Calculated properties

r²SCAN gives a (001) slab of monoclinic yttrium gallium oxide (YGaO3) in C2/c (outermost layer O, subsurface O and O, from the bulk band edges) an ionization potential of 6.3 eV.
In experiments on SnO2 (rutile, P42/mnm), the ionisation energy is 8.5 eV. r²SCAN predicts that the (010) surface of alpha-PbO2-type SnO2 in Pbcn (ending in 2 O over Sn, from the bulk band edges) has an ionization potential of 7.9 eV.
r²SCAN gives a L21 Pd2ZrSn(111) slab (outermost layer a half-occupied layer of Sn, subsurface Pd) a surface energy of 1.4 J/m².
r2SCAN+rVV10 with HSE06 band edges predicts that Br on Se's site in NaDySe2 in R-3m (remark: 4f levels left out) has a transition level above valence band (+1/0) of 2.58 eV and a transition level below conduction band (+1/0) of 0.04 eV.
r2SCAN+rVV10 with HSE06 band edges gives P on the Se site in tetragonal Ag1 In2 P1 Se2 in I-4m2 a zero phonon line (hole capture at charge -1) of 0.67 eV, a relaxation energy (hole capture at charge -1) of 0.16 eV, a mean phonon energy (hole capture at charge -1) of 16 meV, a lower bound on the Huang Rhys factor (hole capture at charge -1) of 9.6, a classical barrier to nonradiative capture (hole capture at charge -1) of 0.43 eV and an emission peak if radiative (hole capture at charge -1) of 0.52 eV.
r²SCAN predicts that an orthorhombic ordered CoGa0.25Al0.75(011) slab in Pmmm (outermost layer CoGa, subsurface CoAl and, on the other side, outermost layer CoAl, subsurface CoAl and CoAl) has a mean surface energy of 2.65 J/m² and a mean tensile surface stress averaged over directions of 2.6 N/m.
r²SCAN gives the (001) surface of Ba5Mo2N7 in P-1 (ending in MoN over BaN) an outer atoms move out from slab middle (N) of -0.18 Å and an outer atoms move out from slab middle (Mo) of -0.20 Å.
r²SCAN predicts that the (11-20) surface of HgCdO2 in R-3m (ending in HgCdO2 over HgCdO2) has an outer atoms move out from slab middle (O) of -0.01 Å, an outer atoms move out from slab middle (Cd) of -0.19 Å and an outer atoms move out from slab middle (Hg) of -0.01 Å.
r²SCAN predicts that the (111) surface of La2CoGa6 in Fm-3m (ending in 3 Ga over La) has a surface energy of 1.2 J/m².
r2SCAN with HSE06 band edges gives Zn on the In site in corundum-type In2O3 a unpaired electrons (charge 0) of 1 and a unpaired electrons (charge -1) of 0.00.
HSE06 predicts that a complex of an interstitial H atom and La on the Zr site in monoclinic ZrO2 (remark: the host may rearrange around La_Zr–H_i(+2); the host may rearrange around La_Zr(+2)) has a binding energy (positive if they attract) (Fermi level at the host's own trapped hole's level) of 0.02 eV.
r²SCAN gives a neutral La-site vacancy in orthorhombic LaInO3 in Pnma (lanthanum chemical potential at its upper limit) a unrelaxed formation energy of 15.24 eV and a change of net moment of 1 μB.
r²SCAN gives a (101) slab of tetragonal strontium indium oxide (Sr3In2O6) in I4/mmm (outermost layer InO, subsurface O) a surface energy of 0.7 J/m².
r2SCAN with HSE06 band edges predicts that Al on the Si site in orthorhombic C1 N4 Si2 in Aea2 (chemical potentials set by the host's decomposition products) (remark: further charges may be stable) has a formation energy with Fermi level at valence band top (charge 0) of 1.40 eV and a formation energy with Fermi level at valence band top (charge -1) of 2.75 eV.
r²SCAN gives a cubic double perovskite Ba2CaMoO6(110) slab (outermost layer 2 O, subsurface Ba2CaMoO2, from the bulk band edges) an ionization potential of 5.6 eV.
r2SCAN with HSE06 band edges predicts that Sn on In's site in ZnInGaO4 in Cmcm (in the growth that favours it most) has a formation energy with Fermi level at valence band top (charge +1) of -2.59 eV and a formation energy with Fermi level at valence band top (charge 0) of 0.13 eV.
r2SCAN+rVV10 gives RbPaH2Cl8 in P-1 a formation energy of -1.7 eV per atom.
r2SCAN with HSE06 band edges predicts that interstitial H in YSc3O6 in P21/m (in the growth that favours it most) has a formation energy with Fermi level at valence band top (charge +1) of -1.53 eV and a formation energy with Fermi level at valence band top (charge -1) of 5.42 eV.
r2SCAN+rVV10 with HSE06 band edges predicts that Hg on the Cd site in orthorhombic mercury cadmium telluride (HgCd2Te3) in Cmc2_1 (under the most favorable growth conditions for the defect) has a formation energy with Fermi level at valence band top (charge +2) of 0.97 eV and a formation energy with Fermi level at valence band top (charge 0) of 0.01 eV.
r2SCAN+rVV10 with HSE06 band edges gives a Cu-site vacancy in orthorhombic thallium copper thorium selenide (TlCuThSe3) in Cmcm (under the most favorable growth conditions for the defect) a formation energy with Fermi level in mid gap of 0.00 eV.
r2SCAN+rVV10 predicts that a cubic ordered Ga0.25Al0.75Sb(100) slab in P-43m (outermost layer a half-occupied layer of Al, subsurface 2 Sb, from the bulk band edges) has an ionization potential of 4.6 eV.
r2SCAN+U+rVV10 gives monoclinic cobalt tin bromide (CoSnBr6) in C2/c a formation energy of -0.7 eV per atom.
DD-RSH-CAM predicts that F vacancy in ZnTiF6 in R-3 has a transition level above valence band (+1/0) of 7.52 eV, a transition level below conduction band (+1/0) of 3.23 eV, a transition level above valence band (0/-1) of 10.56 eV and a transition level below conduction band (0/-1) of 0.19 eV.
r2SCAN with HSE06 band edges gives Bi on Cs's site in Cs5BiMo4O16 in C2/c (site 4e at 0 0.06 0.25) (remark: further charges may be stable) a zero phonon line (hole capture at charge +1) of 3.37 eV, a relaxation energy (hole capture at charge +1) of 2.00 eV, an emission peak if radiative (hole capture at charge +1) of 1.38 eV and an emission width at 300 K (hole capture at charge +1) of 0.82 eV.